| compound | symmetry | system | theory | remark | result | measured |
|---|---|---|---|---|---|---|
| MgGa₂SiN₄ | I4̄2m | - | DFT (PBEsol) | - | cell volume per atom 11.0 A^3/atom | - |
| SnNbGe₂ | Pmc2₁ | - | hybrid DFT (HSE06) | - | cell volume per atom 19.4 A^3/atom | - |
| Fe₂Co₃Pt | P4mm | - | EAM (force field) | doubtful: it relaxed to a cell whose proportions differ from the given one's by over 8% | bulk modulus B0 219 GPa | - |
| ZnCN₂ (zinc cyanamide) | I4̄2d | -1.5% strain applied along the [110] axis | DD-r2SCANH | - | calculated energy band gap 6.10 eV | unstrained ZnCN2 (I-42d): band gap 4.32 eV (indirect gap) |
| CaSiSeO₆ | P312 | - | DFT (r2SCAN) | - | static relative permittivity 9.2 | - |
| Cs₂PuBr₅Cl | Cm | - | hybrid DFT (HSE06) | - | magnetic moment per atom 0.44 μ_B/atom | - |
| HfGe | Fm3̄m | - | rMS-RPBEl | - | electronic DOS in a window of about ±0.2 eV centered on the Fermi energy 0.267 states/eV per atom; average Fermi velocity 5.029 10⁵ m/s | - |
| CdSiAs2 | P-4m2 | - | vdW-DF2 | - | min. optical phonon freq. at Γ (imag. as negative) 41.19 1/cm | - |
| Ti₃GaAl₂ | Cmmm | - | DFT (LDA) | - | E_f -0.47 eV/atom | - |
| Cd₂SnSiBi₄ | I4̄ | - | SevenNet-l3i5 (machine-learned potential) | - | cell volume per atom 38.1 A^3/atom | - |
| Li₃Au₄Zn | P4/mmm | - | DFT (PBEsol) | - | calculated energy band gap 0.00 eV | - |
| SrPtAs | P6̄m2 | - | PBEsol+SOC | - | cell volume per atom 23.1 A^3/atom | - |
| W₂Nb₅ | R3̄m | - | DFT (r2SCAN) | - | mass density 11.45 g/cc; mean distance to the closest neighbouring atom 2.783 angstrom; a-axis lattice constant 4.586 angstrom; cell parameter along the c axis 19.89 angstrom; mean distance between the tungsten site and the 8 closest atoms 2.807 angstrom | - |
| NbCo₂Zn | Fm3̄m | -1.2% (001) biaxial strain | DFT (LDA) | - | magnetic moment per atom 0.00 μ_B/atom | - |
| NaBi₂TaO₆ | R3 | -3% (101̄0) biaxial strain | SevenNet-l3i5 (machine-learned potential) | - | strain energy 7.082 meV per atom; average in-plane normal stress (+ tensile, − compressive) -2.612 GPa | - |
| Pb2BiNbO6 | C2/m | - | MACE-MPA-0 (machine-learned potential) | - | G_VRH 36.76 GPa; Young's modulus (Voigt–Reuss–Hill average) 99.72 GPa; isotropic Poisson ratio (VRH) 0.356; longitudinal acoustic velocity (polycrystalline average) 4.360 km/s; polycrystalline shear wave velocity 2.059 km/s; elastic-constant Debye temperature TD 276.3 K | - |
| Zr2InN | P63/mmc | +1.5% biaxial strain in the (0001) plane, other dimensions held | DFT (PBEsol) | - | min. optical phonon freq. at Γ (imag. as negative) 63.95 1/cm | - |
| SrBi₂O₄ | C2/m | - | PET-MAD-S 1.6+D3(BJ) (machine-learned potential) | - | min. optical phonon freq. at Γ (imag. as negative) 36.83 1/cm | - |
| Rb2SiH6 | Fm-3m | - | DFT (LDA) | - | calculated energy band gap 1.80 eV | - |
| NaPbSeCl | R3m | - | PET-OMat-S (machine-learned potential) | - | E_f -1.18 eV/atom | - |
| Ir₆Zn₃ZrAl₂ | Immm | -0.75% (100) biaxial strain | optB88-vdW | - | calculated energy band gap 0.00 eV | - |
| Sr₄Bi₂O | I4/mmm | constrained to the Ca₄Bi₂O lattice | hybrid DFT (HSE06) | - | calculated energy band gap 1.11 eV | - |
| In₂Ga₃P₄Sb | R3m | +0.8% (0001) biaxial strain | DFT (r2SCAN) | - | strain energy 1.445 meV per atom; average in-plane normal stress (+ tensile, − compressive) 1.182 GPa | - |
| ZrHfNbN₃ | P3m1 | -2.25% (0001) biaxial strain, out-of-plane dimension fixed | rev-vdW-DF2 | - | calculated energy band gap 0.00 eV | - |